Simulation summary

Q: What does PBE give for a free-standing 2D crystal of gallium telluride (constrained to the GaSe lattice)?
A: The ionization potential is 4.54 eV.

Q: What does PBEsol give for CuIn2SnO6 (P-6m2)?
A: The ΔE<sub>f</sub> is -1.32 eV per atom.

Q: What does RPBE give for CdZn2S3 (P3m1)?
A: The m<sub>e</sub>* is 0.17 m0.

Q: What does rVV10 give for τ-Zr<sub>2</sub>Co<sub>21</sub>B<sub>6</sub>?
A: The density of states within about 0.4 eV of the Fermi energy is 1.084 states/eV per atom, the spin polarization ratio near the Fermi energy is -43.37 % and the largest local spin magnetic moment μ<sub>spin</sub> is 1.603 Bohr magnetons.

In the lab, Al2Te3 (hexagonal, P63mc) shows a density of 4.5 g/cm³.
Q: What does PBE give for aluminum telluride (R3)?
A: The lattice parameter a is 7.317 Å, the c-axis lattice parameter is 21.16 Å, the ρ<sub>calc</sub> is 4.435 g cm⁻³, the average nearest-neighbor distance is 2.603 Å, the shortest Te nearest-neighbour distance is 2.538 Å and the largest Te–ligand distance in the first coordination shell is 3.012 Å.

Q: What does MACE-MPA-0 (machine-learned potential) give for HfSnTe4 (Imma)?
A: The isotropic shear modulus μ (Hill approximation) is 7.50 GPa, the E<sub>VRH</sub> is 19.88 GPa, the Hill-averaged Poisson ratio is 0.325, the polycrystalline longitudinal sound velocity is 2.112 km s⁻¹, the polycrystalline transverse sound velocity is 1.076 km s⁻¹ and the elastic-constant Debye temperature T<sub>D</sub> is 110.3 K.

Q: What does r2SCAN give for CaPbSn2O6 (P4/mmm) (at 20 GPa)?
A: The calculated minimum direct band gap is 4.118 eV.

Q: What does PBEsol give for B<sub>5</sub>P<sub>3</sub>As<sub>2</sub> (Imm2)?
A: The mean atomic volume is 12.4 Å3/atom.

Experimentally, BaO (phase not stated) at ambient pressure has an electron mass of 0.86 m_e (500 to 700 K, polaron, Hall mobility).
Task: estimate the r2SCAN result for rock-salt BaO (Fm-3m) (at 2 GPa).
Answer: m<sub>e</sub>* 0.47 m0

Q: What does PW91 give for tetragonal strontium zirconate (remark: doubtful: it includes the strain energy of another functional's geometry)?
A: The energy relative to the Pm-3m phase is -34.05 meV atom⁻¹.

Q: What does r2SCAN+D3(BJ) give for Ga<sub>2</sub>TeSe (R3m) (biaxially strained by -2.4% in the (0001) plane) (remark: without LO-TO splitting)?
A: The top zone-centre optical mode is 306 cm-1.

Task: estimate the PBE result for InGaPAs (Pmm2) ((001) biaxial strain, ε<sub>∥</sub> = +1.5%, ε<sub>⊥</sub> = 0) (remark: without LO-TO splitting).
Answer: top zone-centre optical mode 294 cm-1

Task: estimate the PBEsol result for Co<sub>2</sub>GeSi (P2<sub>1</sub>) (biaxially strained by +1% in the (001) plane).
Answer: largest Si–ligand distance in the first coordination shell 2.819 Å and out-of-plane strain ε<sub>⊥</sub> for the (001) orientation -0.853 %

In the lab, Ge (Fd-3m) shows a volume of 22.63 Å³/atom (diffraction).
Task: estimate the PBEsol result for diamond-cubic germanium (Fd-3m).
Answer: mean atomic volume 23.2 Å3/atom

Q: What does PBEsol give for RuMoN<sub>2</sub> (P-3m1)?
A: The density of states within about 0.2 eV of the Fermi energy is 0.819 states/eV per atom, the avg. Fermi velocity v<sub>F</sub> is 3.866 10⁵ m/s, the isotropic shear modulus μ (Hill approximation) is 123.5 GPa, the E<sub>VRH</sub> is 333.1 GPa, the elastic stiffness constant C<sub>11</sub> is 450.4 GPa and the elastic stiffness constant C<sub>12</sub> is 303.4 GPa.

Task: estimate the MACE-MPA-0 (machine-learned potential) result for RuWO<sub>5</sub> (P4/mmm).
Answer: maximum phonon frequency at Γ (simulation cell) 889.4 cm-1 and energy relative to the ordered I4mm structure 27.77 meV atom⁻¹

Q: What does HSE03 give for Ga2GeSiO7 (Cm)?
A: The calculated bandgap is 4.71 eV.

Task: estimate the PBE result for BaPbSn2O6 (P4/mmm).
Answer: calculated minimum direct band gap 1.462 eV

Task: estimate the GW (G0W0@PBE) result for cubic sodium thioantimonate ([001]–[110] shear strain: +2.25%).
Answer: calculated bandgap 3.37 eV

Task: estimate the PBE+D3(BJ) result for Al<sub>2</sub>TeSe (R3m) (remark: doubtful).
Answer: static dielectric constant 9.5

Q: What does r2SCAN give for Hf<sub>3</sub>CN<sub>2</sub> (C2/m) (biaxially strained by -3% in the (001) plane)?
A: The largest Hf–ligand distance in the first coordination shell is 2.320 Å and the out-of-plane strain ε<sub>⊥</sub> for the (001) orientation is 1.520 %.

Measurements on Ni2MnSn (Fm-3m) find a formation enthalpy of -118.8 kJ/mol (298 K, direct reaction calorimetry).
Task: estimate the PET-OMat-S (machine-learned potential) result for Heusler Ni2MnSn (Fm-3m).
Answer: ΔE<sub>f</sub> -0.20 eV per atom

Q: What does LDA give for Cd<sub>4</sub>Zn<sub>2</sub>S<sub>3</sub>Se<sub>3</sub> (P3m1) (biaxially strained by +0.75% in the (0001) plane)?
A: The calculated bandgap is 0.34 eV.

Q: What does PBEsol give for BST50 (Fm-3m)?
A: The mean atomic volume is 12.2 Å3/atom.

Q: What does PBE give for Cs<sub>3</sub>AlO<sub>3</sub> (P2<sub>1</sub>/c)?
A: The calculated minimum direct band gap is 2.599 eV.

Q: What does HSE06@PBE give for MgCdIn<sub>4</sub>O<sub>8</sub> (F-43m) (constrained to the MgCdGa<sub>4</sub>O<sub>8</sub> lattice)?
A: The calculated minimum direct band gap is 3.797 eV.

Task: estimate the SevenNet-l3i5 (machine-learned potential) result for Ba<sub>2</sub>SnPbO<sub>6</sub> (P4/mmm).
Answer: bulk modulus B 116 GPa

Q: What does PBE+D3(BJ) give for HfZrSe<sub>4</sub> (P-3m1) (biaxially strained by -1% in the (0001) plane)?
A: The E(ε) − E(0) is 2.447 meV atom⁻¹ and the average in-plane stress (σ<sub>xx</sub> + σ<sub>yy</sub>)/2 (tensile > 0) is -1.451 GPa.

As measured, unstrained TiOCl (orthorhombic FeOCl type, Pmmn) has a band gap of 2.0 eV (optical spectroscopy).
Task: estimate the r2SCAN+D3(BJ) result for TiOCl (Pmmn) (-3% biaxial strain in the (001) plane).
Answer: calculated bandgap 0.00 eV

Task: estimate the rSCAN result for LaAuCdCu (F-43m).
Answer: density of states within about 0.2 eV of the Fermi energy 0.856 states/eV per atom and avg. Fermi velocity v<sub>F</sub> 4.705 10⁵ m/s

Task: estimate the PBEsol result for RbLiGe<sub>2</sub> (Imm2) (remark: without LO-TO splitting).
Answer: top zone-centre optical mode 326 cm-1

Q: What does PBEsol give for Mo<sub>2</sub>VN<sub>3</sub> (P-3m1) (at 1.5 GPa)?
A: The density of states within about 0.2 eV of the Fermi energy is 0.667 states/eV per atom.